Calculated properties

Compound & Symmetry & System & Functional & Remark & Result & experiment \\
\hline
ordered In$_{0.5}$Sc$_{0.5}$N & #156 & - & SevenNet-0 (machine-learned potential) & without LO-TO splitting & highest optical phonon frequency at Γ 595 cm-1 & - \\
Ba$_2$Sb$_2$O$_5$ & #14 & - & DFT (PBE) & - & computed direct band gap 1.834 eV & - \\
AgNiSn2 & P-3m1 & - & DFT (PBE) & - & lowest q = 0 optical phonon frequency ν$_{opt}$ (minus sign if imaginary) 93.18 cm-1 & - \\
ordered In$_{0.5}$Al$_{0.5}$Bi & #166 & - & DFT (LDA) & - & atomic volume 27.4 Å3/atom & - \\
CoNi$_3$ & #166 & +3% equibiaxial strain in (0001), other strain components zero & DFT (r2SCAN) & - & magnetic moment 1.00 μB/atom & unstrained Co0.25Ni0.75 (alloy, fcc, Fm-3m): saturation moment per atom = 0.876 μB (298 K) \\
hexagonal close-packed aluminium & - & biaxial ε$_∥$ = -1%, (0001) plane & DFT (PBEsol) & - & average DOS within approximately ±0.2 eV of the Fermi level 0.423 states/eV per atom; mean Fermi speed 14.74 10⁵ m/s & - \\
zabuyelite (dilithium carbonate) & - & biaxial ε$_∥$ = -1.5%, (100) plane & PBE+D4 & - & energy difference ΔE with respect to the unstrained lattice 1.438 meV atom⁻¹; ⟨σ$_∥$⟩ (tension positive) -1.548 GPa & - \\
BeSc$_2$P$_2$S & #187 & - & DFT (r2SCAN) & - & directionally averaged hole effective mass (harmonic mean) 0.426 m₀ & - \\
B2 NiZn & - & -2.4% strain applied along the [001] axis & MACE-MPA-0 (machine-learned potential) & without LO-TO splitting & highest optical phonon frequency at Γ 218 cm-1 & - \\
AsTe & #225 & - & DFT (LDA) & - & average DOS within approximately ±0.2 eV of the Fermi level 0.508 states/eV per atom; mean Fermi speed 15.35 10⁵ m/s & - \\
ordered Ge$_{0.75}$Si$_{0.25}$ & #187 & - & GFN1-xTB (tight binding) & - & modulus of rigidity (Hill average) 34.37 GPa; Young's modulus (Voigt–Reuss–Hill average) 89.08 GPa; stiffness matrix element C11 120.3 GPa; stiffness matrix element C12 53.96 GPa; stiffness matrix element C13 42.16 GPa; stiffness matrix element C33 136.9 GPa & - \\
InPS$_4$ & #82 & - & DFT (r2SCAN) & - & computed E$_g$ 2.87 eV & band gap = 3.44 eV \\
rock-salt AgCl & Fm-3m & at 2 GPa & GFN1-xTB (tight binding) & doubtful & directionally averaged hole effective mass (harmonic mean) 0.904 m₀ & - \\
Ga2Al3Sb2As3 & Cm & - & HSE06@PBE & - & computed direct band gap 1.078 eV & - \\
Ta$_4$Co$_7$Cu & #12 & - & DFT (LDA) & doubtful: it includes the strain energy of another functional's geometry & ΔE$_f$ -0.24 eV atom⁻¹ & - \\
Ni$_2$PdIn$_3$ & #65 & - & DFT (r2SCAN) & - & atomic volume 18.2 Å3/atom & - \\